{"formula": "L21 Ru2HfSn", "xc": "PBE0", "mean atomic volume [Å³/atom]": 16.3}
{"formula": "B20 OsSi", "experiment": "volume 13.22 Å³/atom (diffraction)", "xc": "PBEsol", "mean atomic volume [Å³/atom]": 13.3}
{"formula": "Ba2B6O9(OH)4", "sg": "P2_1, No. 4", "experiment": "volume 9.86 Å³/atom (296 K, diffraction)", "xc": "BEEF-vdW", "mean atomic volume [Å³/atom]": 10.4}
{"formula": "spherocobaltite (CoCO3)", "experiment": "volume 9.39 Å³/atom (diffraction)", "xc": "AM05", "mean atomic volume [Å³/atom]": 9.0}
{"formula": "spinel ZnGa2O4", "xc": "AM05", "mean atomic volume [Å³/atom]": 10.4}
{"formula": "NdPt2", "sg": "Fd-3m, No. 227", "experiment": "volume 18.98 Å³/atom (diffraction)", "xc": "BEEF-vdW", "mean atomic volume [Å³/atom]": 20.2}
{"formula": "Li2Mo2O5(SeO3)2", "sg": "Pmn2_1, No. 31", "xc": "r2SCAN+D3", "mean atomic volume [Å³/atom]": 12.8}
{"formula": "layered LiVO2", "sg": "R-3m, No. 166", "xc": "PBE+D3", "mean atomic volume [Å³/atom]": 8.4}
{"formula": "cubic Laves phase HoPt2", "experiment": "volume 18.19 Å³/atom (diffraction)", "xc": "vdW-DF-cx", "mean atomic volume [Å³/atom]": 18.1}
{"formula": "B2 TiOs", "experiment": "volume 14.47 Å³/atom (diffraction)", "xc": "BLYP", "mean atomic volume [Å³/atom]": 15.4}
{"formula": "B2 YAu", "sg": "Pm-3m, No. 221", "experiment": "volume 22.54 Å³/atom (diffraction)", "xc": "BLYP", "mean atomic volume [Å³/atom]": 24.5}
{"formula": "NaMgF3", "sg": "Pnma", "experiment": "volume 11.17 Å³/atom (125 K, diffraction)", "xc": "LAK", "mean atomic volume [Å³/atom]": 10.9}
{"formula": "SrMg3SiN4", "sg": "I41/a", "experiment": "volume 12.40 Å³/atom (293 K, diffraction)", "xc": "HSE06", "mean atomic volume [Å³/atom]": 12.4}
{"formula": "IrSb3", "sg": "Im-3, No. 204", "experiment": "volume 24.73 Å³/atom (diffraction)", "xc": "r2SCAN+D3", "mean atomic volume [Å³/atom]": 25.0}
{"formula": "L12 YPd3", "sg": "Pm-3m", "experiment": "volume 16.74 Å³/atom (diffraction)", "xc": "r2SCAN+D4", "mean atomic volume [Å³/atom]": 17.0}
{"formula": "A15 Cr3Si", "experiment": "volume 11.81 Å³/atom (diffraction)", "xc": "revPBE+D3", "mean atomic volume [Å³/atom]": 11.0}